{"formula": "VTa₂NbO₈", "sg": "#65", "case": "(010) biaxial strain, ε = -2%", "xc": "GGA-PBEsol", "density of states N(E) averaged over approximately EF ± 0.4 eV [states/eV per atom]": 0.458, "spin polarization near the Fermi level [%]": 24.10, "maximum atom-resolved spin moment [μB]": 1.910, "average in-plane normal stress (+ tensile, − compressive) [GPa]": -11.86}
{"formula": "Ta7WCN5", "sg": "Amm2", "xc": "LDA", "density of states N(E) averaged over approximately EF ± 0.4 eV [states/eV per atom]": 0.373}
{"formula": "ordered W₀.₃₇₅Mo₀.₆₂₅N", "sg": "#164", "case": "(0001) biaxial strain, ε = -3%", "xc": "AM05", "density of states N(E) averaged over approximately EF ± 0.4 eV [states/eV per atom]": 0.384}
{"formula": "Hf₂ZrTaO₈", "sg": "#38", "case": "uniaxially strained by -1.5% along [010]", "xc": "GGA-PBEsol", "remark": "doubtful: the average over energy may be far from the value at the Fermi level itself, and can even change the other way", "density of states N(E) averaged over approximately EF ± 0.4 eV [states/eV per atom]": 0.326}
{"formula": "Ni₂HgSn", "sg": "#183", "xc": "SCAN", "density of states N(E) averaged over approximately EF ± 0.4 eV [states/eV per atom]": 0.619}
{"formula": "MgMn₆Sn₆", "sg": "#191", "case": "(0001) biaxial strain, ε = -1%", "xc": "GGA-PBEsol", "density of states N(E) averaged over approximately EF ± 0.4 eV [states/eV per atom]": 0.619, "spin polarization near the Fermi level [%]": -25.88, "maximum atom-resolved spin moment [μB]": 2.276, "ΔE vs. the undeformed cell [meV/atom]": 3.150, "average in-plane normal stress (+ tensile, − compressive) [GPa]": -2.856, "expt.": "unstrained MgMn6Sn6 (P6/mmm): ordered moment 2.29 μB (single crystal, for Mn, 5 K, single-crystal neutron diffraction)"}
{"formula": "W₄AlS₈", "sg": "#216", "xc": "r²SCAN", "density of states N(E) averaged over approximately EF ± 0.4 eV [states/eV per atom]": 0.508}
{"formula": "GaAlBSb₃", "sg": "#8", "xc": "rev-vdW-DF2", "density of states N(E) averaged over approximately EF ± 0.4 eV [states/eV per atom]": 0.312}